Simulation summary

r2SCANh gives B3 CaS a formation energy of -2.2 eV per atom. As measured, CaS (Fm-3m) has a formation enthalpy of -480 kJ/mol (298 K). r2SCAN+rVV10 gives Cs2GeTe4 [Pnma] a formation energy of -0.7 eV per atom.